With r2SCAN+rVV10, we obtain for PtC10N2H10Cl2 (P-1) an electron effective mass at 27° from the normal to the bc plane of 0.78 m₀, an electron effective mass at 5° from [01−1] of 1.9 m₀ and an electron effective mass at 13° from [111] of 2.5 m₀.
With r2SCAN, we obtain for BaSnO3 (No. 14) a bulk modulus K of 106 GPa. As measured, BaSnO3 (Pm-3m) has a bulk modulus of 145.8 GPa (polycrystal, 95% dense, ultrasonic pulse-echo).
With r2SCAN+rVV10, we obtain for Fr2Se2 (No. 71) a V_zz(Fr) of -6.66 ×10²¹ V/m², an asymmetry parameter of the electric field gradient at Fr of 0.73, a V_zz(Se) of 61.1 ×10²¹ V/m² and an asymmetry parameter of the electric field gradient at Se of 0.03.
Calculations on HoSI (No. 59) with r2SCAN+rVV10 shifted to the HSE06 gap yield an a-axis refractive index at 589 nm of 2.35, a refractive index along the b axis at 589 nm of 2.27 and a refractive index along the c axis at 589 nm of 2.23.
With r2SCAN+rVV10 shifted to the HSE06 gap, we obtain for PbPaUS6 (No. 163) a computed onset–gap separation (E_onset − E_gap) of 0.15 eV, an E_onset (direct absorption, α = 10/μm) of 2.22 eV, a direct optical absorption coefficient α at λ = 589 nm of 4.3 per μm and a photovoltaic efficiency limit of a 0.5 μm film from direct optical transitions of 27.1 %.
Calculations on CaGaTaO5 (No. 15) with r2SCAN yield an effective mass m_n* for electrons 3° away from the c axis of 0.55 m₀, an electron effective mass at 3° from the normal to the bc plane of 1.1 m₀ and an electron effective mass along the b axis of 1.4 m₀.
With r2SCAN, we obtain for CrFeCoNi (No. 6) an average QTAIM atomic volume of Cr of 10.3 Å3, an average QTAIM atomic volume of Fe of 11.6 Å3, an average QTAIM atomic volume of Co of 11.9 Å3 and an average QTAIM atomic volume of Ni of 12.1 Å3.
With r2SCAN, we obtain for Sc2Rh4GaAl (No. 123) an interband part of Im ε(ω) at a photon energy of 0.5 eV of 51, an interband part of Im ε(ω) at a photon energy of 0.75 eV of 52, an interband part of Im ε(ω) at a photon energy of 1 eV of 42, an interband part of Im ε(ω) at a photon energy of 1.25 eV of 32, an interband part of Im ε(ω) at a photon energy of 1.5 eV of 26 and an interband part of Im ε(ω) at a photon energy of 2 eV of 18.